r2SCAN predicts that YFe3Ga2 [P6/mmm] has a V/N of 15.5 A^3/atom. r²SCAN+rVV10 gives orthorhombic La₂SiP [Cmcm] a V/N of 27.1 A^3/atom. r2SCAN gives hexagonal Y₃Mg₃Pd₂Ag [P6̄2m] a V/N of 22.2 A^3/atom. r²SCAN+rVV10 gives monoclinic K₂TeCl₆ a V/N of 28.4 A^3/atom. When K2TeCl6 (Fm-3m) is measured, the volume is 28.96 Å³/atom (diffraction). r²SCAN+rVV10 gives SrBi2Cu2O4Te2 [I4/mmm] a V/N of 19.5 A^3/atom. r2SCAN gives MgAu14Sn [Amm2] a V/N of 17.8 A^3/atom. r²SCAN+U gives monoclinic Cu₃RuF₈ [P2₁] a V/N of 12.4 A^3/atom. r2SCAN predicts that tetragonal Pd₁₂AlSb₃ [P4/mmm] has a V/N of 15.8 A^3/atom. r²SCAN+rVV10 gives triclinic Fr₂AgPS₄ [P1̄] a V/N of 29.8 A^3/atom. r2SCAN gives rhombohedral Sc₈Ge₃PS₄ [R3̄m] a V/N of 19.2 A^3/atom. r2SCAN predicts that cubic Y₄PtAg [F4̄3m] has a V/N of 26.0 A^3/atom. r2SCAN predicts that tetragonal Ag₂TeF₆ [P4₂/mnm] has a V/N of 17.2 A^3/atom. r2SCAN gives triclinic WNi₆Pt₂ [P1̄] a V/N of 12.2 A^3/atom. r2SCAN gives cubic Pb₂MgWO₆ a V/N of 12.7 A^3/atom. When Pb2MgWO6 (Pnma) is measured, the volume is 12.90 Å³/atom (diffraction). r2SCAN gives orthorhombic Y₆Ni₂Zn [Immm] a V/N of 24.7 A^3/atom. r2SCAN predicts that hexagonal La₃Pt₂ZnIn₃ [P6̄2m] has a V/N of 24.2 A^3/atom.